Ru7Co intermetallic [Pmmm], under biaxial strain of +1.6% in the (001) plane by GGA-PBE → volume 13.8 Å³ per atom
indium gallium aluminum oxide InGaAl2O6 [R3], under biaxial strain of +2% in the (0001) plane by SevenNet-l3i5+D3(BJ) (machine-learned potential) → volume 10.2 Å³ per atom
lead tin titanium oxide Pb2SnTiO6 [P4mm] by LAK → volume 13.6 Å³ per atom
indium sulfide InS [P63mc] by GGA-PBEsol → volume 26.9 Å³ per atom; vs expt.: InS (Pnnm): volume 23.29 Å³/atom (diffraction)
titanium tin sulfide TiSnS4 [P2/m], under an applied pressure of 4 GPa by PBE+D3(BJ) → volume 18.8 Å³ per atom
FeNi [Pm-3m] by GGA-PBE → volume 11.7 Å³ per atom; vs expt.: FeNi (P4/mmm): volume 11.49 Å³/atom (diffraction)
rock-salt NaCl [Fm-3m] by r2SCAN+D3(BJ)-ATM → volume 21.6 Å³ per atom; vs expt.: volume 22.19 Å³/atom (diffraction)
lanthanum cobalt hafnium oxide La2CoHfO6 [P4/mmm] by GGA-PBEsol → volume 12.4 Å³ per atom